Computed values

PBEsol gives CuZnHgBTe4 in I-4 an energy of formation of 0.0 eV/atom.

LAK predicts that TiCrP8 in C2 has a density of states within about 0.2 eV of the Fermi level of 0.327 states/eV per atom, a spin polarisation near the Fermi level of -55.22 % and a largest spin moment on one atom of 1.776 μB.

PBEsol+DMFT gives Fe5Co6Ga in Cmmm (shear strain of +1.5% between the [001] and [010] directions) a largest lasting moment of a d shell in the paramagnet of 2.436 μB and a largest instantaneous moment of a d shell of 2.688 μB.

PBEsol predicts that CrMnPt6 in P4/mmm has a lattice constant a of 3.873 Å, a lattice constant c of 7.724 Å, a density of 18.31 g/cm³ and a mean distance to the nearest neighbour of 2.726 Å.

PBEsol gives Ba5YC6 in C2/m (at 3 gigapascals) a change in volume of -5.473 %.

PBEsol predicts that Ba2IrCuAl4 in Amm2 (+2.4% biaxial strain parallel to (100), zero out-of-plane strain) has a density of states within about 0.2 eV of the Fermi level of 0.582 states/eV per atom, an energy relative to the unstrained cell of 9.783 meV/atom and a mean in-plane stress, positive in tension of 2.791 GPa.

HSE06 predicts that CdHgOTe in P-4 (ε_biax = -1.5% in the (001) plane) has a calculated band gap of 0.0 eV.

HSE12s gives ordered Ta0.5Nb0.5Co2 in P-3m1 (P-3m1 ordering, 62% unlike pairs) a density of states within about 0.4 eV of the Fermi level of 0.421 states/eV per atom, a spin polarisation near the Fermi level of 8.88 % and a largest spin moment on one atom of 2.328 μB.

HSE06 predicts that FeMnO3 in P21/m (at 4 gigapascals) has a net moment of 1.4 μB/atom.

PBEsol gives LiPd2Zn in Fm-3m an energy of formation of -0.6 eV/atom.

r2SCAN predicts that LiAgB2S4 in I-4 has a mean electron mass of 0.44 m_e.

r2SCAN+D3(BJ) predicts that C10H4Br2N4S4 in P21/c (at 3 gigapascals) (remark: without LO-TO splitting) has a top optical phonon of 3265 cm-1.

PBEsol gives ordered Zn0.8Hg0.2Se0.2Te0.8 in P1 (ε_biax = +0.8% in the (001) plane) a volume of 28 Å³/atom.

PBEsol gives ordered Si0.5Ge0.5 in Pmma a calculated band gap of 0.3 eV. As measured, Si0.5Ge0.5 (alloy, amorphous) has an optical gap of 1.43 eV (film, hydrogenated a-Si,Ge:H, about 50 at.% Ge, magnetron sputtered, Tauc plot).

PET-OMat-S (machine-learned potential) gives NiAl2 in Fm-3m an energy of formation of -0.4 eV/atom.

PBEsol predicts that NbMo in Pm-3m ([110] axis strained uniaxially by -3%) has a density of 9.723 g/cm³, a mean distance to the nearest neighbour of 2.714 Å, a shortest distance from Nb to its first shell of neighbours of 2.714 Å, a longest distance from Nb to its first shell of neighbours of 2.800 Å and a mean transverse strain of 1.115 %.

vdW-DF2 predicts that CaIrFeP2 in I-4m2 (remark: doubtful: it relaxed to a cell whose proportions differ from the given one's by over 8%) has a volume of 18 Å³/atom.

HSE06 predicts that ordered Mg0.2Cd0.4Hg0.4Se in I-4m2 (ε_biax = +1.6% in the (001) plane) has a strain normal to the (001) plane of -2.301 %.

EAM (force field) predicts that A15 Ta3Au in Pm-3n (-3% biaxial strain in the (111) plane) has a volume of 19 Å³/atom. Experimentally, unstrained Ta3Au (Pm-3n) has a volume of 17.78 Å³/atom (diffraction).

PBEsol predicts that Mn2FePb3 in Cmmm (remark: doubtful) has a magnetocrystalline anisotropy (positive for an easy axis) of 0.678 meV/atom and a magnetocrystalline anisotropy per volume (positive for an easy axis) of 5.654 MJ/m³.

LDA gives SrMnGa3 in Pm-3m a largest spin moment on one atom of 0.968 μB.

PBEsol predicts that CdZn3S2Se2 in Cmm2 (on the lattice of PbZn3S2Se2) has a mean electron mass of 0.10 m_e.

r2SCAN predicts that PdRu6Sn4 in P3m1 (at 9 gigapascals) (remark: doubtful) has a volume of 16 Å³/atom.

PBEsol predicts that Mn2Fe3Al4 in P-3m1 has a net moment of 0.7 μB/atom.

r2SCAN predicts that CaRhO in P42/mmc has a refractive index at 193 nm of 1.778 and an extinction coefficient at 193 nm of 1.002.

PBEsol gives MgNiC2O6 in R-3 a lowest optical phonon at the zone centre (negative if imaginary) of 217.2 cm⁻¹.

r2SCAN+D3(BJ) gives n-butane (C4H10) (ε_biax = -2.4% in the (001) plane) (remark: doubtful: two programs disagree under rVV10) a hole mass (harmonic mean over directions) of 3.038 m_e.

PBEsol predicts that Mn4CoRh7Al4 in P-43m has a density of 8.842 g/cm³, a mean distance to the nearest neighbour of 2.543 Å, a lattice constant a of 5.924 Å and a mean distance from the Rh site to its 8 nearest neighbours of 2.570 Å.

HSE06 predicts that InMgSb in R3m has a density of states within about 0.2 eV of the Fermi level of 0.301 states/eV per atom.

RPA@r2SCAN gives cubic lead titanate an energy of formation of -2.5 eV/atom. When PbTiO3 (P4mm) is measured, the formation enthalpy is -1191 kJ/mol (single crystal, 298 K, Knudsen effusion mass spectrometry with DSC heat capacities).

rigid-ion Morse (force field) predicts that tetragonal zirconia (shear strain of +0.75% between the [100] and [001] directions) (remark: doubtful: this method may have relaxed the cell to another structure than the given one) has an energy relative to the unstrained cell of 0.215 meV/atom and a shear stress of 0.839 GPa.

PBEsol gives Ag5Cu4Ge2Sb in P3m1 a density of 9.117 g/cm³, a mean distance to the nearest neighbour of 2.567 Å, a lattice constant a of 4.327 Å, a lattice constant c of 11.91 Å and a mean distance from the Ag site to its first shell of neighbours of 2.909 Å.